DFT results

TaVC2 (tantalum vanadium carbide) (No. 174) (in the TaNbC2 lattice) was studied in r2SCAN meta-GGA, where its mean distance to the closest neighbouring atom equals 2.167 Å and its average distance from the V site to its 6 nearest neighbors equals 2.182 Å.
LiAgF2 (lithium silver fluoride) (No. 31) was studied in r2SCAN meta-GGA, where its E_f equals -2.1 eV/atom.
Within PBE0, Ba2SnPbO6 (Fm-3m) is found to have a calculated lowest direct bandgap of 1.452 eV.
ordered Sc0.5Al0.5N (No. 8) (uniaxial ε_[001] = +3%, ε⊥ = 0) was studied in GGA-PBEsol, where its calculated lowest direct bandgap equals 2.986 eV.
TaNbN (tantalum niobium nitride) (No. 156) (uniaxial ε_[0001] = +1%, ε⊥ = 0) was studied in GGA-PBEsol, where its electronic density of states near the Fermi level (within about 0.2 eV) equals 0.385 states/eV per atom, its mean carrier speed at the Fermi energy equals 6.389 10⁵ m/s, its total energy per atom referenced to zero strain equals 1.647 meV atom⁻¹ and its axial stress under uniaxial loading (tensile positive) equals 4.391 GPa.
Within GGA-PBEsol, In2SbCl (No. 166) (at 2 GPa) is found to have a V/N of 27 Å³ per atom.
Mg5SnO6 (magnesium tin oxide) (No. 8) was studied in SevenNet-0 (machine-learned potential), where its E_f equals -2.3 eV/atom.
Ag2SiO3 (No. 59) was studied in PBE+D3(BJ) (remark: doubtful: it includes the strain energy of another functional's geometry), where its E_f equals -1.3 eV/atom.
MnPdCuGe (I41/amd) was studied in GGA-PBE, where its net magnetization equals 0.7 μB per atom.
Within DFT-LDA, ordered Hf0.375Zr0.625N (No. 187) (P-6m2 ordered phase, 12% dissimilar pairs) is found to have a V/N of 11 Å³ per atom.
intermetallic TiTaW2Co12 (No. 38) was studied in GGA-PBE, where its electronic density of states near the Fermi level (within about 0.4 eV) equals 0.932 states/eV per atom.
Na4VO4 (sodium vanadium oxide) (No. 82) was studied in GGA-PBEsol, where its electronic density of states near the Fermi level (within about 0.2 eV) equals 0.205 states/eV per atom.
ordered Hf0.5Ti0.5Cl4 (No. 3) was studied in PET-OMat-S+D3(BJ) (machine-learned potential) (remark: without LO-TO splitting), where its highest phonon wavenumber at q = 0 (without LO–TO splitting) equals 444 cm^-1.
Mg2CdZnO4 (magnesium cadmium zinc oxide) (No. 123) ((001) in-plane biaxial strain of -1.5%) was studied in GGA-PBEsol (remark: doubtful: the gap is so narrow that the bands may be crossed or inverted), where its calculated lowest direct bandgap equals 2.329 eV.
ordered Si0.5Sn0.5 (No. 194) was studied in GGA-PBEsol, where its crystal density equals 5.557 g/cm³, its mean distance to the closest neighbouring atom equals 2.810 Å, its unit-cell edge length a equals 3.793 Å, its c lattice constant equals 7.041 Å and its shortest interatomic distance involving Sn equals 2.810 Å.
Within LAK, AlN (aluminum nitride) (No. 225) ((110) in-plane biaxial strain of -4.5%) (remark: without LO-TO splitting) is found to have a highest phonon wavenumber at q = 0 (without LO–TO splitting) of 673 cm^-1. As measured, AlN (F-43m) has a highest zone-centre phonon of 646 cm⁻¹ (film, infrared spectroscopic ellipsometry).
Within GGA-PBE, MoSiC2 (P3m1) (+2.4% biaxial strain in the (0001) plane) is found to have a lowest zone-center optical phonon frequency (negative if imaginary) of 163.3 cm^-1.
Within r2SCAN meta-GGA, Mn4O3S3 (R32) (+3% biaxial strain in the (0001) plane) is found to have a net magnetization of 0.0 μB per atom.
Al2NbSbO8 (No. 8) was studied in GGA-PBEsol, where its Debye temperature from elastic constants equals 589.9 K.
D022 TiAl3 (No. 139) ((001) in-plane biaxial strain of -1.5%) was studied in GGA-PBEsol, where its V/N equals 15 Å³ per atom.
In2GaP2Sb (No. 156) was studied in PET-OMAD-S (machine-learned potential), where its V/N equals 26 Å³ per atom.
Within GFN1-xTB (tight binding), alpha-Si3N4 (No. 159) ((0001) in-plane biaxial strain of +1.5%, no out-of-plane cell relaxation) is found to have a calculated lowest direct bandgap of 4.987 eV. Experiment gives unstrained Si3N4 (P31c) an optical gap of 5.6 eV (powder, diffuse reflectance edge).
Within GGA-PBEsol, BaAg2ZrTe4 (barium silver zirconium telluride) (No. 35) is found to have an orientationally averaged effective hole mass (harmonic average) of 0.562 m_e.
Within MACE-MPA-0 (machine-learned potential), CuNi2O3 (copper nickel oxide) (No. 139) is found to have a relative energy vs. Cmmm ordering of 4.089 meV atom⁻¹.